First-principles data

When delafossite AlAuO2 (R-3m) is calculated with PBE+D3, the volume is 11 Å³ per atom.

We ran PBEsol on monoclinic ordered W0.25Mo0.75 (P2/m) (+1.5% biaxial strain in the (001) plane) and found that its volume is 16 Å³ per atom.

We ran PBEsol on tetragonal ordered Sn0.5Si0.5O2 (I41md) (-2.4% biaxial strain in the (001) plane) and found that its volume is 10 Å³ per atom.

When AgLi2N (P4/mmm) is calculated with PBEsol, the elastic constant C33 is 257.6 GPa, the elastic constant C44 is 15.29 GPa, the Poisson's ratio (Hill average) is 0.279, the longitudinal speed of sound in a polycrystal is 4.999 km/s, the transverse speed of sound in a polycrystal is 2.767 km/s and the elastic Debye temperature is 367.1 K.

When tetragonal GeBiInSe4 (I-4m2) is calculated with PET-MAD-S 1.6 (machine-learned potential), the energy of formation is -0.3 eV per atom.

When hexagonal Mo3TaS8 (P-6m2) is calculated with rev-vdW-DF2, the volume is 18 Å³ per atom.

When ZrVC2 (P4/mmm) is calculated with r2SCAN, the volume is 11 Å³ per atom.

When monoclinic ordered Sn0.25Ge0.375Si0.375 (Cm) (+0.8% uniaxial strain along [001]) is calculated with r2SCAN, the longest distance from Sn to its first shell of neighbours is 2.720 Å.

When RbSbF6 (R-3) (-2.4% biaxial strain in the (10-10) plane) is calculated with PBEsol, the lattice constant c is 7.554 Å, the density is 4.182 g/cm³, the mean distance to the nearest neighbour is 2.033 Å, the shortest distance from Sb to its first shell of neighbours is 1.907 Å, the longest distance from Sb to its first shell of neighbours is 1.909 Å and the strain normal to the (10-10) plane is 1.510 %. In experiments on unstrained RbSbF6 (R-3), c = 7.861 Å (single crystal, single-crystal X-ray diffraction).

When rhombohedral thallium bismuth sulfide (R-3m) is calculated with PBE0@PBE, the computed band gap is 1.4 eV. Experimentally, TlBiS2 (R-3m) has a band gap of 0.4 eV.

We ran LDA on wurtzite indium(III) phosphide (P63mc) and found that its bulk modulus is 71 GPa. As measured, InP (F-43m) has a bulk modulus of 71 GPa (from measured elastic constants).

When wurtzite zinc sulphide (P63mc) is calculated with AM05, the shear modulus (Hill average) is 34.56 GPa, the Young's modulus (Hill average) is 89.91 GPa, the elastic constant C11 is 123.6 GPa, the elastic constant C12 is 55.74 GPa and the elastic constant C13 is 43.18 GPa. In experiments on ZnS (P63mc), the shear modulus is 33.3 GPa (single crystal), the Young's modulus is 87.3 GPa (single crystal), the C11 is 124 GPa (wurtzite (2H), single crystal, 298 K), the C12 is 60 GPa (wurtzite (2H), single crystal, 298 K) and the C13 is 50.9 GPa.